| Formula | Symmetry | System | measured | Theory | Volume [Å³ per atom] |
|---|---|---|---|---|---|
| Ba5As2OTe | P4/mmm | - | - | LAK | 37.5 |
| RuCu2O2F4 | C2/m | - | - | r²SCAN | 14.1 |
| Ti4MnCu3 intermetallic | P4/mmm | - | - | MACE-MPA-0 (machine-learned potential) | 14.1 |
| SrMg5P4 | P-3m1 | - | - | r²SCAN | 21.2 |
| C8H6Se2 | P21/c | - | - | r2SCAN+D3(BJ)-ATM | 12.2 |
| A15 Nb | - | - | Nb (Im-3m): volume = 18.56 Å³/atom (diffraction) | GGA-PBEsol | 18.0 |
| mercury zinc telluride (HgZn6Te7) | R3m | - | - | r²SCAN | 29.5 |
| La4OsRhFe2Si8 | Cm | - | - | optPBE-vdW | 19.0 |
| MnFePt6Ni | Fmm2 | - | - | r²SCAN | 14.4 |
| Ta7Mo intermetallic | R-3m | +2.4% uniaxial strain along [1-100] | - | GGA-PBEsol | 17.4 |
| RuPt2AgAl4 | R-3m | - | - | MACE-MPA-0 (machine-learned potential) | 14.6 |
| Zn4Hg3Se3Te4 | R3m | - | - | SG4 | 28.2 |
| potassium manganese iodide (K2MnI6) | Fm-3m | - | - | GGA-PBEsol | 36.6 |
| magnesium selenide (MgSe) | I-43m | - | - | PET-MAD-S 1.6 (machine-learned potential) | 33.2 |
| CaIn2GeO6 | R-3 | R-3 order with 40% unlike pairs | - | r²SCAN | 13.3 |
| Ca2Pd2Al intermetallic | Fdd2 | - | - | GGA-PBEsol | 21.4 |
| MgLa4Ag2Zn intermetallic | R-3m | - | - | PET-OMat-S (machine-learned potential) | 28.5 |
| NiAl7 | I4/mmm | - | - | MACE-MPA-0 (machine-learned potential) | 15.3 |
| Ta3W3Mo2 intermetallic | Cmm2 | - | - | HSE | 16.4 |
| 3R-MoSe2 | - | -2% uniaxial strain along [0001] | - | rev-vdW-DF2 | 20.1 |
| Nb2Co3Cu intermetallic | R-3m | - | - | GGA-PBEsol | 12.5 |
| MgAl2O4 spinel | - | -1% biaxial strain in the (110) plane | unstrained MgAl2O4 (Fd-3m): volume = 9.87 Å³/atom (diffraction) | GGA-PBEsol | 9.4 |
| PuNi5 | P6/mmm | - | volume = 13.62 Å³/atom (diffraction) | LDA | 12.5 |
| Mg2Hg3S4Se | Imm2 | - | - | r²SCAN | 25.3 |